Task: estimate the HISS result for cubic F$_6$MgTi (space group Fm$\bar{3}$m, no. 225) (in the MgZrF$_6$ lattice).
Answer: calculated minimum vertical band gap 7.606 eV

Q: What does PBEsol+SOC give for orthorhombic GeNi$_5$ (space group Cmmm, no. 65)?
A: The N(E) within ~0.2 eV of E$_F$ is 1.304 states/eV per atom, the largest on-site spin moment is 0.129 μ_B and the maximum absolute m$_{orb}$ over all atomic sites is 0.011 μ_B.

Q: What does mTASK give for NaCaTeI (space group R3m)?
A: The electron effective mass m* is 0.63 mₑ.

Task: estimate the DFT-PBEsol result for orthorhombic Mo$_2$PSi (space group Pmn2$_1$, no. 31).
Answer: N(E) within ~0.2 eV of E$_F$ 0.577 states/eV per atom, modulus of rigidity (Hill average) 125.2 GPa, VRH Young's modulus 316.2 GPa, Poisson's ratio (Hill) 0.263, polycrystalline longitudinal elastic wave velocity v$_l$ 7.327 km/s and polycrystalline transverse sound velocity 4.158 km/s

Q: What does HISS+SOC give for rhombohedral CdSeTe$_4$Zn$_4$ (space group R3m, no. 160)?
A: The calculated minimum vertical band gap is 1.300 eV.

Task: estimate the DFT-PBEsol result for orthorhombic Al$_2$AsGa$_3$Sb$_4$ (space group Imm2, no. 44).
Answer: lowest zone-center optical phonon frequency (negative if imaginary) 44.51 cm⁻¹

Q: What does DFT-HSE06 give for orthorhombic AlSi$_2$Y$_2$ (space group Immm, no. 71) (biaxial ε$_∥$ = -0.5%, (001) plane)?
A: The volume is 20 A^3/atom.
In experiments on unstrained AlSi2Y2 (Immm), the volume is 20.17 Å³/atom (diffraction).

Q: What does DFT-r2SCAN give for L12 Co$_3$Nb?
A: The cell parameter a is 3.602 Å, the crystal density is 9.587 g/cm³ and the average nearest-neighbor distance is 2.547 Å.

Q: What does DFT-HSE06 give for cubic AlHfIrMg (space group F$\bar{4}$3m, no. 216)?
A: The volume is 17 A^3/atom.

Task: estimate the SOGGA result for trigonal AlGa$_4$InSb$_6$ (space group P3m1, no. 156) (under uniaxial strain of -4.5% in the [11$\bar{2}$0] direction).
Answer: E$_{strained}$ − E$_{unstrained}$ 14.55 meV/atom and longitudinal stress in uniaxial tension (+) or compression (−) -3.646 GPa

Q: What does r2SCAN+D3(BJ) give for monoclinic I$_2$Se$_2$Zr (space group C2/m, no. 12) (biaxial ε$_∥$ = +1%, (001) plane)?
A: The cell parameter a is 7.370 Å, the lattice constant b is 12.91 Å, the c is 7.476 Å, the crystal density is 5.027 g/cm³, the average nearest-neighbor distance is 2.664 Å and the shortest Zr nearest-neighbour distance is 2.741 Å.

Task: estimate the HISS result for Sr2IrRhN2 (space group Pmmm) (remark: without LO-TO splitting).
Answer: highest phonon wavenumber at q = 0 (without LO–TO splitting) 869 cm⁻¹

Task: estimate the DFT-HSE06 result for tetragonal AlFeGe (space group P4/nmm, no. 129) (+4.5% shear, axes [110] and [001]).
Answer: N(E) within ~0.2 eV of E$_F$ 0.305 states/eV per atom, E$_{strained}$ − E$_{unstrained}$ 6.159 meV/atom and shear stress σ$_s$ 3.139 GPa

Q: What does PET-OMat-S (machine-learned potential) give for tetragonal C$_4$Hf$_3$Ti (space group I4/mmm, no. 139)?
A: The bulk modulus K is 232 GPa.

Task: estimate the DFT-r2SCAN result for orthorhombic Al$_3$As$_5$B$_2$ (space group Imm2, no. 44).
Answer: formation enthalpy -0.3 eV atom⁻¹

Task: estimate the DFT (LDA) result for tetragonal AgCuInS$_4$Tl (space group I$\bar{4}$, no. 82).
Answer: modulus of rigidity (Hill average) 20.36 GPa, VRH Young's modulus 55.74 GPa, C$_{11}$ 86.93 GPa, C$_{12}$ 64.18 GPa, C$_{13}$ 62.72 GPa and C$_{33}$ 85.30 GPa